Simulation summary

barium ytterbium oxide BaYb4O5 in I4/m, tetragonal; DFT-r2SCAN; V/N 15 Å3/atom
palladium rhodium telluride Pd2RhTe2 in Ibam, orthorhombic, non-spin-polarized; DFT-r2SCAN; V/N 19 Å3/atom
lutetium iron oxide Lu2FeO5 in C2/c, monoclinic; r2SCAN+U; V/N 12 Å3/atom
cesium thallium lutetium selenide CsTlLu2Se4 in P2/m, monoclinic; HSEsol; V/N 29 Å3/atom
thallium copper sulfide TlCu4S3 in P4/mmm, tetragonal; DFT-HSE06; V/N 18 Å3/atom
titanium iron nickel antimonide Ti2FeNiSb2 in R3m, rhombohedral, non-spin-polarized; DFT-PBE; V/N 17 Å3/atom
intermetallic DyPtAuIn in F-43m, cubic; DFT-PBE; V/N 21 Å3/atom
Ce3GeC in Pm-3m; DFT-r2SCAN; V/N 24 Å3/atom
tantalum sulfide Ta2S in P4/nmm, tetragonal; r2SCAN+rVV10; V/N 17 Å3/atom; vs measured: Ta2S (Pbcm): volume = 17.35 Å³/atom (diffraction)
KAg4Cl5 in I-4; DFT-r2SCAN; V/N 27 Å3/atom
strontium copper zinc phosphide Sr3CuZnP3 in R3, rhombohedral; r2SCAN+rVV10; V/N 24 Å3/atom
SrBr2 (strontium bromide) in P2_1/m, monoclinic; DFT-r2SCAN; V/N 35 Å3/atom; vs measured: SrBr2 (P4/n): volume = 32.22 Å³/atom (diffraction)